Calculations on ZnGa3 (space group P4/mmm) with GGA-PBEsol yield a volume of 16.7 Å³/atom.
With vdW-DF3-opt2, we obtain for Nb5MoRu4 (space group P4/mmm) a volume of 15.8 Å³/atom.
Calculations on Mg4HgSe5 (space group R-3m) with r²SCAN yield a volume of 21.2 Å³/atom.
With r²SCAN, we obtain for Y2V2O7 (space group Fd-3m) (at 3 GPa) a volume of 11.2 Å³/atom.
With HSE03, we obtain for Ti2Co (space group I4/mmm) a volume of 14.8 Å³/atom. Measurements on Ti2Co (Fd-3m) find a volume of 12.70 Å³/atom (diffraction).
Calculations on PbMg2Se3 (space group P2_1/m) with GGA-PBEsol yield a volume of 23.0 Å³/atom.
With r²SCAN, we obtain for WTiO4 (space group I4_1md) a volume of 10.9 Å³/atom.
Calculations on Co2AgCu3 (space group P4/mmm) with r2SCAN+rVV10 yield a volume of 12.2 Å³/atom.
Calculations on Lu3HfN4 (space group Cmmm) with PET-OMAD-S (machine-learned potential) yield a volume of 12.3 Å³/atom.
Calculations on RuO2 (space group P42/mnm) (+1% biaxial strain in the (110) plane) with AM05 yield a volume of 10.4 Å³/atom. Measurements on unstrained RuO2 (P42/mnm) find a volume of 10.45 Å³/atom (diffraction).
Calculations on Y3ScIn4 (space group Im-3m) with GGA-PBEsol yield a volume of 24.6 Å³/atom.
Calculations on beta′-TaRu (at 12 GPa) with LAK yield a volume of 15.7 Å³/atom. Measurements on TaRu (P4/mmm) at ambient pressure find a volume of 15.37 Å³/atom (diffraction).
With PET-OMAD-S (machine-learned potential), we obtain for Au2ZnGa3 (space group P4_2/mcm) a volume of 18.4 Å³/atom.
Calculations on MnFe3Co3Pt (space group P4mm) (-2% equibiaxial strain in (001)) with LDA (remark: not the ground state; doubtful) yield a volume of 10.4 Å³/atom.
Calculations on NbTiMoS6 (space group P3m1) with r2SCAN+D3(BJ) yield a volume of 18.7 Å³/atom.
Calculations on SnGe4Si7 (space group Cm) with GGA-PBEsol yield a volume of 21.9 Å³/atom.
Calculations on In2GaSe2S (space group P3m1) (at 1.5 GPa) with HSE06+D3 yield a volume of 25.8 Å³/atom.
Calculations on C12H8O4S4 (space group C222_1) (-1.2% equibiaxial strain in (001)) with r2SCAN+D3(BJ)-ATM yield a volume of 10.7 Å³/atom. Measurements on unstrained C12H8O4S4 (C2221) find a volume of 11.22 Å³/atom (293 K, diffraction).
Calculations on NpBr3 (space group P6_3/m) with HSE03 yield a volume of 30.4 Å³/atom. In the lab, NpBr3 (P63/m) shows a volume of 29.73 Å³/atom (diffraction).
Calculations on Ba2TiSnO6 (space group Fm-3m) with r²SCAN yield a volume of 13.4 Å³/atom.
With N12, we obtain for CaTiIrAl (space group F-43m) a volume of 16.5 Å³/atom.
With HSE, we obtain for CaZrIrAl (space group F-43m) a volume of 18.0 Å³/atom.
Calculations on Ni6Al5Ge (space group Cmmm) with MACE-MPA-0 (machine-learned potential) yield a volume of 12.1 Å³/atom.
Calculations on CaNiO2 (space group P4/mmm) with MACE-MPA-0 (machine-learned potential) yield a volume of 12.1 Å³/atom.
Calculations on VW3S4Se4 (space group Imm2) with rVV10 yield a volume of 19.9 Å³/atom.
With r2SCAN+D3(BJ), we obtain for PtSeS (space group Pm) (Pm-ordered, unlike-pair fraction 50%) a volume of 20.4 Å³/atom.
With HISS, we obtain for Pb3HgSSe3 (space group Cm) a volume of 29.1 Å³/atom.
With r²SCAN, we obtain for Sc2GeS4 (space group C2/m) a volume of 21.6 Å³/atom.
With GGA-PBEsol, we obtain for NbHfB2 (space group Amm2) a volume of 11.9 Å³/atom.
With PET-OMAD-S (machine-learned potential), we obtain for Cr3WB4 (space group Pc) (-1.2% biaxial strain in the (001) plane) a volume of 8.6 Å³/atom.
Calculations on Ba2PdS (space group R-3m) with GGA-PBEsol yield a volume of 32.6 Å³/atom.
With rVV10, we obtain for C14H10N4O4 (space group P-1) (at 0.5 GPa) a volume of 9.8 Å³/atom. When C14H10N4O4 (P-1) at ambient pressure is measured, the volume is 10.53 Å³/atom (298 K, diffraction).